Computed values

| Crystal | Space group | Case | Functional | Volume [Å³/atom] | experiment |
|---|---|---|---|---|---|
| CsCl-type NiMn | - | +1% strain applied along the [001] axis | r2SCAN | 12.5 | unstrained NiMn (Pm-3m): volume 13.23 Å³/atom (diffraction) |
| CoAgCu₃ | R3m | under biaxial strain of -1% in the (0001) plane | BEEF-vdW | 13.3 | - |
| Ni8Bi2P | Immm | - | HISS | 13.0 | - |
| HfTiSnS₆ | R3̄ | ordered, space group R3̄, 100% unlike pairs | HSE06+D3 | 22.0 | - |
| ZrTi₂Pt₃Si₃ | P3m1 | under biaxial strain of +1% in the (0001) plane | PBEsol | 17.5 | - |
| Mg₂CdS₂Te | Cmc2₁ | - | PBEsol | 26.1 | - |
| Mg₂In₂S₃Te₂ | P3̄m1 | - | rev-vdW-DF2 | 26.3 | - |
| Ta₄V₆SnSi | P3̄m1 | - | r2SCAN | 15.3 | - |
| TaWV₂Se₈ | Imm2 | magnetic ordering: ferromagnetic | rVV10 | 21.5 | - |
| Hf₂Ta₅ | I4/mmm | - | PBEsol | 18.7 | - |
| Rb₄F₃Br | Pmmm | - | PBEsol | 27.2 | - |
| Bi₂CN₂O₂ | P3̄m1 | under biaxial strain of +1.2% in the (101̄0) plane | PBEsol | 15.6 | - |
| Ni₃Au₂AgPb₂ | Amm2 | - | PET-OMat-S (machine-learned potential) | 18.8 | - |
| ZrW₂TaC₄ | C2/m | - | vdW-DF2 | 11.9 | - |
| NbSeS | Pm | - | rev-vdW-DF2 | 20.3 | - |
| TaSb | P2₁3 | - | rev-vdW-DF2 | 19.9 | - |
| Rb2LaBiS4 | P2/m | - | PBEsol | 28.9 | - |
| HgB2C8N8 | P-3m1 | at 1 GPa | r2SCAN+D3(BJ) | 15.6 | - |
| Al₃Ag₂Cu₂ | I4mm | - | PBEsol | 14.6 | - |
| AgCuCdSiTe₄ | I4̄ | under biaxial strain of +1.6% in the (001) plane | PBEsol | 29.2 | - |
| pyrite-type platinum dinitride | - | +1% strain applied along the [001] axis | HSE06 | 9.2 | - |
| Ag₂CuSn | P4/mmm | - | r2SCAN | 17.3 | - |
| AuSbO2 | R-3m | - | HSE06 | 17.2 | - |
| Hf₃TiS₅Se₃ | P3m1 | - | rev-vdW-DF2 | 22.3 | - |